Calculated properties

## stishovite (silica)
DFT (LDA) results
computed smallest direct gap: 5.035 eV
lab value: optical gap 8.75 eV (single crystal, 290 K, optical absorption threshold)

## trigonal CdSiNSb(11-20) surface (P3m1), 9.8 Å thick layer
DFT-r2SCAN results
computed smallest direct gap: 0.978 eV

## In2AlSb3 (I-4m2)
rSCAN results
computed smallest direct gap: 0.565 eV

## tetragonal ordered ZnS0.8Te0.2 (I-4m2)
DFT (LDA) results
computed smallest direct gap: 1.180 eV

## HfPtSe4 (C2/m)
HSE06@PBE results
computed smallest direct gap: 1.055 eV

## rhombohedral In3Ga2P2As3(11-20) surface (R3m), 6.2 Å thick layer
DFT-HSE06 results
computed smallest direct gap: 1.288 eV

## trigonal MgCd2SeTe2(11-20) surface (P3m1), 4.5 Å thick layer
WC results
computed smallest direct gap: 2.490 eV

## MoSSe (Pnma), sheet, 4 layers
DFT (LDA) results
computed smallest direct gap: 1.402 eV

## BeZnSTe (R3m)
HSE06@PBE results
computed smallest direct gap: 1.696 eV

## beta-germanium nitride(0001) surface, 7.7 Å thick layer
PBEsol+D3 results
computed smallest direct gap: 0.850 eV

## monoclinic ordered Al0.25Ga0.75N(010) surface (Cm), 8.0 Å thick layer
HSE06@PBE results
computed smallest direct gap: 3.039 eV
lab value: Al0.25Ga0.75N (alloy, P63mc): band gap 3.95 eV (film, 106 nm, 300 K, spectroscopic ellipsometry)

## orthorhombic ordered Ge0.5Sn0.5O2(010) surface (Cmmm), 13.1 Å thick layer
HSE06@PBE results
computed smallest direct gap: 2.586 eV

## trigonal BeZnO2(11-20) surface (P3m1), 7.4 Å thick layer
DFT-HSE06 results
computed smallest direct gap: 4.131 eV

## InAlPSb (R3m), (11-20) surface, 4.3 Å film
r2SCAN+D3(BJ) results
computed smallest direct gap: 2.100 eV

## stolzite (lead tungstate), (001) facet, 8.9 Å thick layer
DFT-PBE results
computed smallest direct gap: 3.140 eV
lab value: bulk PbWO4 (I41/a): band gap 4.7 eV (thermoluminescence and photocurrent)

## tetradymite-type Sb2SeTe2 (R-3m), sheet, 2 layers
DFT-HSE06 results
computed smallest direct gap: 0.661 eV
lab value: bulk Sb2SeTe2 (R-3m): band gap 0.34 eV (296 K, optical transmission)